First-principles data

* KBO2 (space group R-3c), v_B[0], 48-atom supercell: HSE06 calculated largest energy gap near the Fermi level 2.943 eV, calculated energy of the lowest unoccupied state relative to the highest occupied state 2.943 eV, cell spin magnetic moment 1 Bohr magnetons, largest single-site spin moment (m_max) 0.428 Bohr magnetons
* AcHBrI (space group R3m), S_Br, 1 out of 7: DD-r2SCANH calculated largest energy gap near the Fermi level 3.600 eV, cell spin magnetic moment 1 Bohr magnetons, largest single-site spin moment (m_max) 0.491 Bohr magnetons
* GdTaO4 (space group P2/c): HSE06 calculated largest energy gap near the Fermi level 5.646 eV, calculated energy of the lowest unoccupied state relative to the highest occupied state 5.646 eV, largest single-site spin moment (m_max) 6.843 Bohr magnetons
* Ba3Y4O9 (space group R3), Ce substituting for Y (site 3 of 4), 1 in 8: r²SCAN calculated largest energy gap near the Fermi level 3.051 eV, calculated energy of the lowest unoccupied state relative to the highest occupied state 0.645 eV; vs measured: undoped Ba3Y4O9 (R3): band gap 5.59 eV (powder, diffuse reflectance)
* MoLa2O6 (space group I41/acd), Fe_Mo, 1 out of 4: r²SCAN calculated largest energy gap near the Fermi level 1.121 eV, calculated energy of the lowest unoccupied state relative to the highest occupied state 1.121 eV; vs measured: MoLa2O6 (I41/acd): optical gap 3.65 eV (at an unstated temperature, by reflection spectroscopy, on a powder)
* Tl2SeI4 (space group I4/mmm), neutral I vacancy, 28-atom cell: r²SCAN calculated largest energy gap near the Fermi level 0.914 eV, calculated energy of the lowest unoccupied state relative to the highest occupied state 0.914 eV
* In6PAs5 (space group R3), As_P[0], 48-atom supercell: HSE06 calculated largest energy gap near the Fermi level 0.631 eV, calculated energy of the lowest unoccupied state relative to the highest occupied state 0.631 eV
* Al4SrO7 (space group C2/c), In_Al (site 1 of 2), 1 out of 16: PBEsol+D3 calculated largest energy gap near the Fermi level 3.622 eV, calculated energy of the lowest unoccupied state relative to the highest occupied state 3.622 eV; vs measured: Al4SrO7 (C2/c): optical gap 5.11 eV (powder, doped with 15% Dy3+, combustion synthesis, UV absorption)
* NbHf2ScO8 (space group C2): PBEsol calculated largest energy gap near the Fermi level 3.238 eV, calculated energy of the lowest unoccupied state relative to the highest occupied state 3.238 eV
* MnTi2Ba3O9 (space group P-3m1), Li_i[0], 45-atom supercell: PBEsol calculated largest energy gap near the Fermi level 0.937 eV, calculated energy of the lowest unoccupied state relative to the highest occupied state 0.000 eV
* ilmenite-type ZnTiO3 (space group R-3), Se substituting for Ti, 1 in 8: HSE06 calculated largest energy gap near the Fermi level 3.884 eV, calculated energy of the lowest unoccupied state relative to the highest occupied state 3.884 eV; vs measured: undoped ZnTiO3 (R-3): band gap 3.1 eV
* In3Al2AsSb4 (space group I-4m2): DSH calculated largest energy gap near the Fermi level 0.776 eV, calculated energy of the lowest unoccupied state relative to the highest occupied state 0.776 eV
* chalcopyrite CdSiAs2, Ru_Cd, 1 out of 10: HSE06 calculated largest energy gap near the Fermi level 0.801 eV, calculated energy of the lowest unoccupied state relative to the highest occupied state 0.801 eV, cell spin magnetic moment 2 Bohr magnetons, largest single-site spin moment (m_max) 1.290 Bohr magnetons; vs measured: undoped CdSiAs2 (chalcopyrite, I-42d): band gap 1.6 eV (298 K)
* LiRuBi2O6 (space group P21/c), neutral O vacancy (4-fold site), 40-atom cell: HISS (remark: not the ground state) calculated largest energy gap near the Fermi level 1.424 eV, calculated energy of the lowest unoccupied state relative to the highest occupied state 1.424 eV, cell spin magnetic moment 10 Bohr magnetons, largest single-site spin moment (m_max) 1.860 Bohr magnetons
* Zn2MgO3 (space group P-3m1), v_O[0] (next to 6 Zn), 24-atom supercell: HSE06@PBE calculated largest energy gap near the Fermi level 2.148 eV, calculated energy of the lowest unoccupied state relative to the highest occupied state 2.148 eV; vs measured: Zn2MgO3 (alloy, P63mc): band gap 3.99 eV (film, optical transmission)
* MnBaO3 (space group R3m): B1WC calculated largest energy gap near the Fermi level 3.385 eV, calculated energy of the lowest unoccupied state relative to the highest occupied state 3.385 eV, largest single-site spin moment (m_max) 2.792 Bohr magnetons; vs measured: MnBaO3 (P63/mmc): ordered moment 1.31 μB (for Mn, 1.7 K, neutron powder diffraction)
* rhombohedral beta-CuCNS, W_Cu, 1 out of 8: AM05 (remark: doubtful: the moment doesn't fit the electron count, so bands are partly filled on this k-mesh) calculated largest energy gap near the Fermi level 0.508 eV, calculated energy of the lowest unoccupied state relative to the highest occupied state 0.000 eV; vs measured: undoped CuCNS (beta, hexagonal (rhombohedral), R3m): band gap 3.6 eV (powder, UV-visible absorption)
* ordered Cd0.5Hg0.25Zn0.25S (space group Pmm2), Hg_Zn[0], 32-atom supercell: HISS+SOC calculated largest energy gap near the Fermi level 2.064 eV, calculated energy of the lowest unoccupied state relative to the highest occupied state 2.064 eV
* K2Pt (space group Fm-3m): PBEsol calculated largest energy gap near the Fermi level 1.402 eV, calculated energy of the lowest unoccupied state relative to the highest occupied state 1.402 eV
* CrVO4-type InPO4: HSE06 calculated largest energy gap near the Fermi level 4.480 eV, calculated energy of the lowest unoccupied state relative to the highest occupied state 4.480 eV; vs measured: band gap 4.5 eV (orthorhombic)
* LiF2H (space group P63/mmc), v_H[0], 32-atom supercell: HSE06 calculated largest energy gap near the Fermi level 5.998 eV, calculated energy of the lowest unoccupied state relative to the highest occupied state 4.276 eV, cell spin magnetic moment 1 Bohr magnetons, largest single-site spin moment (m_max) 0.460 Bohr magnetons
* GaZn2LiSe4 (space group I-42m), Sn_Ga, 1 out of 4: HSE06 calculated largest energy gap near the Fermi level 1.457 eV, calculated energy of the lowest unoccupied state relative to the highest occupied state 0.000 eV
* wolframite-type TaScO4 (space group P2/c): TPSSh calculated largest energy gap near the Fermi level 5.195 eV, calculated energy of the lowest unoccupied state relative to the highest occupied state 5.195 eV
* PtSi3P2 (space group P1): HSE06 calculated largest energy gap near the Fermi level 1.013 eV, calculated energy of the lowest unoccupied state relative to the highest occupied state 1.013 eV